Calculated properties

At the PET-MAD-S 1.6 (machine-learned potential) level, the (100) surface of Zr2Ga (I4/mcm) (6.6 Å film) shows a specific surface energy of 2.18 J/m².

At the PBEsol level, VHf₂CN₂ (010) (Imm2, no. 44) (4.4 Å thick film) (remark: not the ground state; doubtful) shows a work function Φ of 2.82 eV.

At the PBEsol level, wurtzite gallium nitride (11-20) (8.0 Å thick film) shows a specific surface energy of 1.88 J/m².

According to SCAN, A15 triniobium aluminide has a mean atomic volume of 17.2 Å³ per atom.

At the PBEsol level, Sc2GaAlO6 (R3) shows a mean atomic volume of 10.2 Å³ per atom.

At the PBEsol level, a (010) film of PbTe (about 8 Å thick, with S for the outermost Te) shows an electron affinity (EA) of 4.30 eV.

At the PBE level, a neutral vacant Hf site in HfTi₂CN₂ (P3m1, no. 156) (24-site supercell) shows a density of states N(E) averaged over approximately EF ± 0.4 eV of 0.272 states/eV per atom.

At the LDA level, CsNiCl₃ (cesium nickel chloride) (P6₃/mmc, no. 194) shows a maximum local spin moment of 1.405 μB. Experiment gives it an ordered moment of 0.9 μB (for Ni, neutron diffraction).

According to PBEsol, a neutral Si-on-Sn antisite defect (site 1 of 2) in a sheet of ordered Sn₀.₇₅Si₀.₂₅S₂ (24-site supercell) has a thickness t measured between outermost atomic centres of 2.976 angstrom, an average outward displacement of the defect's nearest neighbors of -0.203 angstrom and a largest displacement of a host atom of 0.217 angstrom.

According to WC, Ga₃AsN₂ (010) (Cmc2₁, no. 36) (8.9 Å thick film) has an IP of 5.25 eV.

According to revTPSS, a neutral W self-interstitial in Nb₂WMoSe₈ (niobium tungsten molybdenum selenide) (Pmm2, no. 25) (24-site supercell) has a density of states N(E) averaged over approximately EF ± 0.4 eV of 0.401 states/eV per atom.

At the PBEsol level, the (100) surface of Pb3Sn2SeTe4 (I4mm) (8.9 Å film) shows an electron affinity (EA) of 4.11 eV.

According to PBE+D3(BJ), InAlSeTe (Pm) has an average distance between Al and its 4 nearest neighbours of 2.575 angstrom.

At the PBE level, the (100) surface of Hf4AuCu (C2/m) (17.2 Å film) shows a work function Φ of 3.92 eV.

At the r²SCAN+rVV10 level, a 2D sheet of 2H-tin disulfide (P-3m1, no. 164) (layer number N = 1) (remark: doubtful: it includes the strain energy of another functional's geometry) shows an E_f of -0.52 eV atom⁻¹.

According to PBE+D3, a neutral vacant Ga site in ordered In₀.₇₅Ga₀.₂₅Se (P3m1, no. 156) (32-site supercell) has a calculated energy gap between occupied and unoccupied states of 0.000 eV.